Calculated properties

LaYO3 in R-3, Zr(Y), sublattice concentration 1/6 / GGA-PBEsol / lattice constant a: 5.924 Å / lattice constant c: 15.30 Å / mean distance from the doped site to its 6 nearest neighbours: 2.150 Å / change in volume per atom: -1.083 %
Mg2IrInO6 in R3, Ru(Ir), sublattice concentration 1/4 / r²SCAN (remark: not the ground state) / lattice constant a: 5.214 Å / lattice constant c: 14.03 Å / mean distance from the doped site to its 6 nearest neighbours: 1.968 Å / change in volume per atom: -0.081 %
Zr6RuTe2 in P31m, Se(Te), sublattice concentration 1/6 / r²SCAN / lattice constant a: 7.836 Å / lattice constant c: 3.620 Å / mean distance from the doped site to its 9 nearest neighbours: 2.934 Å / change in volume per atom: -1.356 %
Ta3B4 in Immm, Ca(Ta) (7-fold site), sublattice concentration 1/15 / r²SCAN / lattice constant a: 3.132 Å / lattice constant b: 3.314 Å / lattice constant c: 14.10 Å / mean distance from the doped site to its 7 nearest neighbours: 2.473 Å / change in volume per atom: 1.429 %
NbPd9Ag2 in P4/mmm, In(Pd) (site 1 of 4), sublattice concentration 1/18 / r²SCAN / lattice constant a: 4.014 Å / lattice constant c: 11.68 Å / mean distance from the doped site to its 12 nearest neighbours: 2.782 Å / change in volume per atom: 1.705 %
NbW3 in P42/mmc, Sn(Nb), sublattice concentration 1/8 / r²SCAN / lattice constant a: 5.114 Å / lattice constant c: 5.091 Å / mean distance from the doped site to its 14 nearest neighbours: 2.987 Å / change in volume per atom: 0.379 %
TiCu2Al4 in R3m / r²SCAN / lattice constant a: 2.814 Å / lattice constant c: 45.29 Å / density: 4.538 g/cm³ / mean distance to the nearest neighbour: 2.654 Å / shortest distance between two atoms: 2.540 Å
CaAuIn2 in Cmcm, Sr(Ca), sublattice concentration 1/8 / r²SCAN / lattice constant a: 4.612 Å / lattice constant b: 10.90 Å / lattice constant c: 7.599 Å / mean distance from the doped site to its 13 nearest neighbours: 3.441 Å / change in volume per atom: 0.981 %
hexagonal GeSb4Te7 in P-3m1, Lu substituting for Sb (site 1 of 2), 1 in 12 / r²SCAN+rVV10 / lattice constant a: 4.274 Å / lattice constant c: 24.07 Å / mean distance from the doped site to its 6 nearest neighbours: 3.037 Å / change in volume per atom: 0.902 %
FeSn2 in Fmmm, Pb(Fe), sublattice concentration 1/12 / r²SCAN / lattice constant a: 5.385 Å / lattice constant b: 9.463 Å / lattice constant c: 9.558 Å / mean distance from the doped site to its 10 nearest neighbours: 3.031 Å / change in volume per atom: 5.535 %
Pd5Se in C2/m / r²SCAN / lattice constant a: 9.216 Å / lattice constant b: 4.383 Å / lattice constant c: 5.434 Å / density: 10.99 g/cm³ / mean distance to the nearest neighbour: 2.550 Å / β of the conventional cell: 122.7 °
LiFeO3 in P1 / r²SCAN (remark: not the ground state) / lattice constant a: 4.775 Å / lattice constant b: 4.788 Å / lattice constant c: 5.095 Å
LaMnGe in P4/nmm / r²SCAN / lattice constant a: 4.368 Å / lattice constant c: 7.251 Å [lab value: a = 4.254 Å]
LaPd6Bi in P4/mmm, Si(Bi), sublattice concentration 1/4 / r²SCAN / lattice constant a: 4.193 Å / lattice constant c: 8.013 Å / mean distance from the doped site to its 12 nearest neighbours: 2.778 Å / change in volume per atom: -1.514 %
Sc4InAlN6 in P3m1, Sn substituting for In, 1 in 4 / r²SCAN / lattice constant a: 3.156 Å / lattice constant c: 15.36 Å / mean distance from the doped site to its 6 nearest neighbours: 2.219 Å / change in volume per atom: -0.279 %
K2SnZrSe4 in P2/m / r²SCAN / lattice constant a: 7.375 Å / lattice constant b: 4.107 Å / lattice constant c: 7.826 Å